Simulation summary

Measurements on Nd1 Rb1 Te4 (P4/nbm) find a volume of 36.10 Å³/atom (diffraction). r2SCAN gives Nd1 Rb1 Te4 [No. 125] an atomic volume of 37.4 Å3/atom.